Calculated properties

Calculations on CuCdAlSe₃ [Cm] (fixed CuCdAlS₃ cell) with GW (G₀W₀@HSE06) yield a calculated band gap of 2.01 eV.
With r²SCAN, we obtain for yttrium bismuthide (YBi) [Pm3̄m] (fixed ScBi cell) a calculated band gap of 0.00 eV. In experiments on unstrained YBi (Fm-3m), the band gap is 0 eV (metallic, no gap).
With PBEsol, we obtain for In2BiSe [Cmmm] a calculated band gap of 0.00 eV.
With r²SCAN+D3(BJ), we obtain for C₆H₈N₈O₈ [C2/m] a calculated band gap of 1.16 eV.
With rev-vdW-DF2, we obtain for AsCu₃ [Pm3̄m] a calculated band gap of 0.00 eV.
Calculations on Zn3SnSe2Te2 [P4/mmm] with mBEEF yield a calculated band gap of 0.00 eV.
Calculations on lithium tetraselenophosphate (Li₃PSe₄) [Pmn2₁] with PBE0 yield a calculated band gap of 3.64 eV.
With HSE06, we obtain for Ir₂CoPdSi₂ [P3m1] (-3% biaxial strain in (0001), no Poisson relaxation) a calculated band gap of 0.00 eV.
Calculations on CuAu-ordered GaP₀.₅As₀.₅ [P4̄m2] with GW (G₀W₀@LDA) yield a calculated band gap of 1.58 eV. In the lab, GaP0.5As0.5 (alloy, F-43m) shows a band gap of 2.05 eV.
Calculations on ordered TaW₀.₅Mo₀.₅Se₄ [P6̄m2] (uniaxial strain ε = +0.8% along [112̄0]) with HSE06+D3(BJ) yield a calculated band gap of 0.00 eV.
With WC, we obtain for Pd₂Sn [P6₃/mmc] a calculated band gap of 0.00 eV. In the lab, Pd2Sn (C37, Pnma) shows a band gap of 0 eV (a metal, no gap).
With TPSS, we obtain for YRu₃Si₂ [P6/mmm] ((101̄0) in-plane biaxial strain of +2%) a calculated band gap of 0.00 eV.